{"compound": "FeCo3Se8", "space_group": "R-3", "method": "PBE+U", "net spin moment [μB/atom]": 0.41}
{"compound": "tetragonal CaMnSO₂", "space_group": "No. 123", "system": "at 6 GPa", "method": "revTPSS", "net spin moment [μB/atom]": 0.00}
{"compound": "rhombohedral BiFeO₃", "space_group": "No. 161", "system": "+1% biaxial strain in the (0001) plane, other dimensions held", "method": "WC", "remark": "not the ground state", "net spin moment [μB/atom]": 0.65, "measured": "BiFeO3 (perovskite): saturation moment per atom 0.01 μB (in a saturating field, 5 K, weak ferromagnetism of canted antiferromagnet, epitaxial film, SQUID magnetometry)"}
{"compound": "MnHfPTe2", "system": "sheet", "method": "RPBE", "net spin moment [μB/atom]": 0.65}
{"compound": "rhombohedral MnSe", "space_group": "No. 166", "system": "+2% biaxial strain in the (11-20) plane", "method": "r2SCAN", "net spin moment [μB/atom]": 0.00}
{"compound": "rhombohedral PtCoPd₆", "space_group": "No. 166", "system": "on the lattice of PtCoNi6", "method": "PBEsol", "net spin moment [μB/atom]": 0.24}
{"compound": "B2 TiCu", "method": "r2SCAN", "net spin moment [μB/atom]": 0.50}
{"compound": "rhombohedral NiAg", "space_group": "No. 166", "method": "LDA", "net spin moment [μB/atom]": 0.07}
{"compound": "orthorhombic ordered Na₀.₅Li₀.₅CrF₄", "space_group": "No. 71", "method": "r2SCAN+rVV10", "net spin moment [μB/atom]": 0.50}
{"compound": "Li3Ni4SbO8", "space_group": "C2/m", "method": "PBE+U", "net spin moment [μB/atom]": 0.00}
{"compound": "tetragonal Sr₃ZrRuO₇", "space_group": "No. 107", "system": "at 4 GPa", "method": "r2SCAN", "net spin moment [μB/atom]": 0.17}
{"compound": "orthorhombic MgFeCr₄O₈", "space_group": "No. 44", "system": "+0.75% uniaxial strain along [100]", "method": "r2SCAN", "net spin moment [μB/atom]": 0.29}
{"compound": "monoclinic Fe₃Ni₂", "space_group": "No. 12", "system": "-2.25% uniaxial strain along [001]", "method": "PBEsol", "net spin moment [μB/atom]": 1.71, "measured": "unstrained Fe0.6Ni0.4 (alloy, Fm-3m): saturation moment per atom 1.78 μB (magnetisation)"}
{"compound": "trigonal MoReS₃Se", "space_group": "No. 156", "method": "LDA", "net spin moment [μB/atom]": 0.01}
{"compound": "orthorhombic Co₂TcO₄", "space_group": "No. 74", "method": "r2SCAN", "net spin moment [μB/atom]": 0.42}
{"compound": "trigonal ordered Ba₀.₆Sr₀.₄MnO₃", "space_group": "No. 164", "method": "PBE+U", "net spin moment [μB/atom]": 0.12}
{"compound": "Fe3O4", "space_group": "Fd-3m", "system": "at 8 GPa", "method": "PBE", "net spin moment [μB/atom]": 0.57, "measured": "Fe3O4 (spinel, Fd-3m) at ambient pressure: saturation moment per atom 0.607 μB"}
{"compound": "orthorhombic CoPtNi₂", "space_group": "No. 47", "method": "WC", "net spin moment [μB/atom]": 0.86}
{"compound": "NiAs-type CrAs", "method": "PBE", "net spin moment [μB/atom]": 1.13, "measured": "CrAs (zincblende, F-43m): saturation moment per atom 1.5 μB (film, 300 K, epitaxial on GaAs(001), field in plane, SQUID magnetometry)"}
{"compound": "tetragonal CrCoAs", "space_group": "No. 129", "method": "r2SCAN+rVV10", "net spin moment [μB/atom]": 0.79}
{"compound": "cubic PbCaFeBiO₆", "space_group": "No. 216", "system": "on the lattice of PbCaFeNbO6", "method": "PBE", "net spin moment [μB/atom]": 0.29}
{"compound": "rhombohedral Mn₂Ag₄GaSi", "space_group": "No. 166", "method": "SCAN", "net spin moment [μB/atom]": 1.07}
{"compound": "Li3Cr3TiO8", "space_group": "C2/m", "method": "r2SCAN", "net spin moment [μB/atom]": 0.20}
{"compound": "tetragonal Fe₆CoPt", "space_group": "No. 123", "method": "r2SCAN", "net spin moment [μB/atom]": 2.45}